Computed values

CsLuTi2O6 (space group Amm2), at 6 GPa by PBEsol => average volume per atom 11.9 Å³/atom
ordered CsSnCl1.5Br1.5 (space group No. 115) by PBE => average volume per atom 38.6 Å³/atom
ordered Zr0.8Ti0.2O2 (space group No. 71) by PBEsol => average volume per atom 10.5 Å³/atom
Ga5Al2P2As5 (space group No. 160) by PBEsol => formation enthalpy -0.37 eV atom⁻¹
ordered Zr0.5Ti0.5O2 (space group No. 119), biaxially strained by +2% in the (001) plane by r²SCAN => harmonic average of the effective mass of holes over crystal directions 2.364 m0, E_strain 8.731 meV per atom, mean in-plane stress σ∥ (positive = tensile) 5.436 GPa
Mn2OSe (space group No. 115), (001) in-plane biaxial strain of +2%, no out-of-plane cell relaxation by PET-OMat-S (machine-learned potential) => E_strain 11.87 meV per atom, mean in-plane stress σ∥ (positive = tensile) 3.533 GPa
PtNiGeSi (space group Pm), at 5 GPa by PET-OMAD-S (machine-learned potential) => average volume per atom 13.6 Å³/atom
Gd3Pd4As4 (space group No. 47) by PBE+U => unit-cell parameter a 4.040 Å, unit-cell edge length b 4.279 Å, unit-cell edge length c 12.81 Å
Cr2OSI2 (space group No. 25), pressure: 3 GPa by rev-vdW-DF2 => largest local spin magnetic moment μ_spin 2.933 μB
Li3LaBi2 (space group No. 164), biaxially strained by -1% in the (0001) plane by r²SCAN+D3(BJ)-ATM => E_strain 1.459 meV per atom, mean in-plane stress σ∥ (positive = tensile) -0.987 GPa
AgGaTe2 (space group I4/mcm) by MACE-MPA-0 (machine-learned potential) => formation enthalpy -0.01 eV atom⁻¹ [measured: AgGaTe2 (I-42d): formation enthalpy -140.2 kJ/mol]
TiSi2C3 (space group No. 156), ε_[0001] = +3%, uniaxial by PBE => calculated band gap Eg 0.67 eV
half-Heusler LuNiSb (space group F-43m), +3.6% biaxial strain in the (111) plane by r²SCAN => average volume per atom 21.2 Å³/atom [measured: unstrained LuNiSb (F-43m): volume 20.04 Å³/atom (diffraction)]
Bi4O3Se3 (space group No. 5) by r²SCAN+D3(BJ)-ATM => average volume per atom 23.8 Å³/atom
AuTe2I (space group No. 51), biaxially strained by -1.5% in the (010) plane by PBE+D3(BJ) => average volume per atom 30.2 Å³/atom [measured: unstrained AuTe2I (Pmma): volume 30.24 Å³/atom (diffraction)]
YSc4InN6 (space group No. 8) by LAK (remark: doubtful: it includes the strain energy of another functional's geometry) => formation enthalpy -1.67 eV atom⁻¹
Cu3Al (space group Pmmn) by SevenNet-0 (machine-learned potential) => average volume per atom 12.4 Å³/atom
Cd2AlNbS6 (space group R3) by PBE (remark: without LO-TO splitting) => ω_max(Γ) 384 cm^-1
ordered W0.25Mo0.75Se2 (space group No. 187) by rev-vdW-DF2 => effective mass of electrons 0.56 m0
As3Se2S (space group No. 164), pressure: 20 GPa by PET-OMat-S (machine-learned potential) => average volume per atom 17.0 Å³/atom
Mn2NCl (space group P-4m2) by MACE-MPA-0 (machine-learned potential) => lowest ω_opt(Γ) (< 0 if imaginary) 113.9 cm^-1
NbSiCSn (space group No. 25) by PBEsol => formation enthalpy 0.48 eV atom⁻¹
SrCaHfSnO6 (space group No. 82) by PBEsol => formation enthalpy -2.92 eV atom⁻¹
PdNiGe2 (space group No. 14), biaxially strained by +3% in the (001) plane by SevenNet-0 (machine-learned potential) => average volume per atom 15.3 Å³/atom